Calculated properties

formula, symmetry, case, measured, functional, remark, energy of formation [eV/atom]
Bi₃Te₂S, P3̄m1, -, -, GGA-PBE, doubtful: it includes the strain energy of another functional's geometry, -0.18
ZrHfP₂Br₂, -, 2D slab, -, GGA-PBE, -, -0.91
Sn₅C₃Ge₂, P3m1, -, -, GGA-PBEsol, -, 0.64
zinc-blende MgSe, -, -, "MgSe (Fm-3m): formation enthalpy = -293 kJ/mol (powder, tabulated experimental enthalpy)", GGA-PBE, -, -1.25
NbTaC₂, P4/mmm, -, -, RPBE, -, -0.65
Y3Sc2InN6, P3m1, -, -, GGA-PBE, -, -1.41
TaW₃Se₆Te₂, P6̄m2, -, -, r²SCAN, doubtful: it includes the strain energy of another functional's geometry, -0.54
Nb₂Fe₂Cu₂O₉, P3̄c1, -, -, PBE+U, -, -2.02